Calculated properties

* In$_{4}$Ga$_{2}$PAs$_{5}$ (C2, monoclinic): PET-OMat-S (machine-learned potential) formation energy -0.25 eV/atom
* BST 50/50 (Fm-3m, cubic): DFT-PBEsol formation energy -3.24 eV/atom
* Li$_{2}$CuBi (Fm-3m, cubic): PET-MAD-S 1.6 (machine-learned potential) formation energy -0.20 eV/atom
* La$_{5}$Sb$_{3}$ (P6$_{3}$/mcm, hexagonal): PET-MAD-S 1.6 (machine-learned potential) formation energy -1.13 eV/atom [lab value: formation enthalpy -853.7 kJ/mol (300 K, direct-reaction isoperibol calorimetry)]
* CdZnSSe (P3m1, trigonal): r²SCAN+D3(BJ) (remark: doubtful: it includes the strain energy of another functional's geometry) formation energy -0.80 eV/atom
* GeBi$_{2}$Se$_{2}$Te$_{2}$ (Imm2, orthorhombic): PET-OMAD-S (machine-learned potential) formation energy -0.15 eV/atom
* Sn$_{2}$SeCTe$_{5}$ (P3m1, trigonal): optB88-vdW formation energy 0.37 eV/atom
* HgPdO$_{2}$ (Pmna, orthorhombic): DFT-PBE formation energy -0.37 eV/atom
* NbCoSi (Pnma): DFT-PBE formation energy -0.73 eV/atom
* In$_{4}$PbSi (R3m, rhombohedral): DFT-PBE (remark: doubtful: it includes the strain energy of another functional's geometry) formation energy 0.19 eV/atom
* Mo3ReS8 (Pmm2): rev-vdW-DF2 formation energy -0.88 eV/atom
* Mg4GeSiO8 (P3m1): DFT-PBE formation energy -2.48 eV/atom
* Ta$_{2}$CrN$_{3}$ (P-62m, hexagonal): DFT (LDA) (remark: doubtful: it includes the strain energy of another functional's geometry) formation energy -1.36 eV/atom
* BaFe$_{2}$SnO$_{6}$ (P4/mmm, tetragonal): DFT-r2SCAN (remark: doubtful: it includes the strain energy of another functional's geometry) formation energy -1.71 eV/atom
* NbWMo2S8 (Cm): DFT-r2SCAN (remark: doubtful: it includes the strain energy of another functional's geometry) formation energy -1.02 eV/atom
* SnSi$_{7}$C$_{8}$ (R3m, rhombohedral): DFT-PBE formation energy -0.06 eV/atom
* HfNiSi (F-43m): DFT-PBEsol formation energy -0.86 eV/atom
* Ni$_{3}$AgAl$_{4}$ (Cmmm, orthorhombic): DFT-PBE formation energy -0.47 eV/atom
* mercury(II) sulfide (P6$_{3}$mc, hexagonal), input structure: variant 1 in space group P63mc: DFT-PBEsol formation energy -0.17 eV/atom [lab value: HgS (phase not stated): formation enthalpy -58.16 kJ/mol, or -0.3014 eV/atom (298 K)]
* LaVTaO$_{6}$ (P312, trigonal): DFT-PBEsol (remark: doubtful: it includes the strain energy of another functional's geometry) formation energy -2.96 eV/atom
* AuAg$_{2}$CuIn (R3m, rhombohedral): DFT-r2SCAN formation energy 0.07 eV/atom
* Mn$_{2}$PAs (P-6m2, hexagonal): DFT-r2SCAN (remark: doubtful: it includes the strain energy of another functional's geometry) formation energy -0.41 eV/atom
* Mn$_{4}$AsP$_{3}$ (P-6m2, hexagonal): vdW-DF-cx (remark: doubtful: it includes the strain energy of another functional's geometry) formation energy -0.42 eV/atom
* Hg4SSeTe2 (Pmm2): DFT-PBEsol (remark: doubtful: it includes the strain energy of another functional's geometry) formation energy -0.08 eV/atom
* GeSiO4 (P-421m): DFT-PBE formation energy -2.09 eV/atom
* Nb$_{2}$MoSi$_{6}$ (Immm, orthorhombic): DFT-PBEsol (remark: doubtful: it includes the strain energy of another functional's geometry) formation energy -0.57 eV/atom
* Co$_{2}$Ti$_{2}$SiGe (P-6m2, hexagonal): DFT-PBEsol formation energy -0.30 eV/atom
* Y$_{2}$ScInN$_{4}$ (R3m, rhombohedral): DFT-PBE formation energy -1.24 eV/atom
* Sr$_{2}$ZrTiO$_{6}$ (I4/m, tetragonal): DFT-PBEsol formation energy -3.33 eV/atom
* AlB3N4 (Pmm2): DFT (LDA) formation energy -1.28 eV/atom
* FeYAsS (P4/nmm, tetragonal), FM: WC (remark: doubtful: it includes the strain energy of another functional's geometry) formation energy -0.96 eV/atom
* HfZrC2 (Imma): DFT-PBEsol formation energy -0.97 eV/atom